{"formula": "ordered Sn0.125Si0.875", "sg": "Pm", "case": "(100) plane strained biaxially by +1.5%", "xc": "DFT (r2SCAN)", "remark": "without LO-TO splitting", "highest Γ-point phonon frequency [cm-1]": 492}
{"formula": "SiO2", "sg": "Fd-3m", "case": "(111) plane strained biaxially by -0.5%", "xc": "DFT (PBEsol)", "remark": "without LO-TO splitting", "highest Γ-point phonon frequency [cm-1]": 1196, "experiment": "unstrained SiO2 (rutile (stishovite), P42/mnm): highest zone-centre phonon 967 cm⁻¹ (Raman scattering)"}
{"formula": "stannite-type Cu2CdSnSe4", "xc": "DFT (PBEsol)", "average volume per atom [Å³/atom]": 24.1, "experiment": "volume 24.26 Å³/atom (diffraction)"}
{"formula": "HfZrTi2O8", "sg": "C222", "xc": "BLYP", "computed bandgap [eV]": 2.28}
{"formula": "NbZr2Mo3N6", "sg": "P3m1", "xc": "DFT (r2SCAN)", "density of states within about 0.4 eV of the Fermi energy [states/eV per atom]": 0.479, "electron spin polarization in an energy window around EF [%]": -4.59}
{"formula": "Ga6SbBi5", "sg": "Pmm2", "case": "under uniaxial strain of +1.6% in the [100] direction", "xc": "DFT (LDA)", "computed bandgap [eV]": 0.00}
{"formula": "W3GeSi5", "sg": "Imm2", "case": "+0.75% [100]/[001] shear strain", "xc": "DFT (PBE)", "mean NN distance [Å]": 2.604, "shortest Ge–X distance (X in the first shell) [Å]": 2.652, "maximum first-shell bond length around germanium [Å]": 2.698}
{"formula": "Rh2P", "sg": "Pnma", "xc": "DFT (PBEsol)", "average volume per atom [Å³/atom]": 13.0, "experiment": "Rh2P (Fm-3m): volume 13.90 Å³/atom (diffraction)"}
{"formula": "Ga4TeSeS2", "sg": "P3m1", "case": "-0.8% biaxial strain in the (0001) plane", "xc": "PBE+D3(BJ)", "remark": "doubtful: the gap is so narrow that the bands may be inverted", "hole eff. mass (directional harmonic avg.) [m₀]": 0.246}
{"formula": "SrMg4Ti", "sg": "P-6m2", "xc": "DFT (r2SCAN)", "magnetic moment [μB per atom]": 0.29}
{"formula": "Cs2BaSnI6", "sg": "P4/m", "case": "+1% biaxial strain in the (001) plane", "xc": "rSCAN", "computed lowest direct bandgap [eV]": 1.822}
{"formula": "Se", "sg": "P3121", "case": "+2.4% biaxial strain in the (0001) plane, other dimensions held", "xc": "PBE+D3(BJ)", "remark": "without LO-TO splitting", "highest Γ-point phonon frequency [cm-1]": 205, "experiment": "unstrained Se (trigonal, P3121): highest zone-centre phonon 237 cm⁻¹ (A1 mode, Raman scattering)"}
{"formula": "LuScIn2N4", "sg": "Cm", "xc": "LAK", "electron band mass [m₀]": 0.18}
{"formula": "YSc2P3", "sg": "P4/mmm", "xc": "hybrid DFT (HSE06)", "computed bandgap [eV]": 0.00}
{"formula": "FePt2", "sg": "P-3m1", "xc": "rVV10", "magnetic moment [μB per atom]": 1.22}
{"formula": "rock-salt CoO", "sg": "Fm-3m", "xc": "revPBE", "remark": "not the ground state", "magnetic moment [μB per atom]": 1.47}